Calculated properties

## AuCd-type PtMo
LAK results
volume: 15.6 Å³/atom

## ordered Al0.5Ga0.5Se2 (P1)
PET-OMat-S+D3(BJ) (machine-learned potential) results
volume: 24.9 Å³/atom

## AgLaSi (I4_1md)
mBEEF results
volume: 23.6 Å³/atom

## AuNiO2 (R-3m)
BEEF-vdW results
volume: 12.0 Å³/atom

## sodalite-type Al6Ca4O13
MACE-MPA-0 (machine-learned potential) results
volume: 15.3 Å³/atom
experimental value: volume = 15.12 Å³/atom (diffraction)

## La3FeSn (P4mm)
DFT-PBEsol results
volume: 27.5 Å³/atom

## Ga2InBP4 (Cm)
r2SCAN+D3(BJ)-ATM+SOC results
volume: 19.0 Å³/atom

## Cd2MgSTe2 (C2)
DFT (LDA) results
remark: doubtful
volume: 26.8 Å³/atom

## LuInN2 (I41/amd)
DFT-r2SCAN results
volume: 13.1 Å³/atom

## ordered Sn0.5Ge0.5 (Pmma)
GFN1-xTB (tight binding) results
volume: 28.3 Å³/atom

## NiRuNb2 (P4/mmm)
PET-OMat-S (machine-learned potential) results
volume: 15.2 Å³/atom

## TlV2 (I4/mmm)
MS1 results
volume: 16.2 Å³/atom

## SnSc2O2 (I4/mmm)
MACE-MPA-0 (machine-learned potential) results
volume: 17.4 Å³/atom

## BeK2GeTe4 (I-4), +3% equibiaxial strain in (001)
PET-OMat-S (machine-learned potential) results
volume: 35.6 Å³/atom

## ordered PdTe0.75Se1.25 (P3m1)
PET-OMAD-S (machine-learned potential) results
volume: 20.8 Å³/atom

## CaSc2HfO6 (R-3)
TM results
volume: 14.0 Å³/atom

## chalcopyrite InCuS2, +3% equibiaxial strain in (001)
SOGGA results
volume: 20.9 Å³/atom
experimental value: unstrained InCuS2 (I-42d): volume = 21.20 Å³/atom (diffraction)

## C11b Pd2Hf
r2SCAN+rVV10+SOC results
volume: 16.6 Å³/atom

## LiTi6As2 (P-62m)
DFT-HSE06 results
volume: 15.5 Å³/atom

## ordered LaTa0.5Nb1.5Ru3 (I4mm)
PET-OMat-S (machine-learned potential) results
volume: 18.3 Å³/atom

## YLa5Cl6 (Cm)
r2SCAN+D3(BJ) results
volume: 30.8 Å³/atom

## Ni7CoTi4 (P2/m)
DFT-r2SCAN results
volume: 12.2 Å³/atom

## ScYS2 (P4/mmm)
PET-OMAD-S (machine-learned potential) results
volume: 18.9 Å³/atom

## ordered K0.5Na0.5InSi (P4mm)
GAM results
volume: 26.9 Å³/atom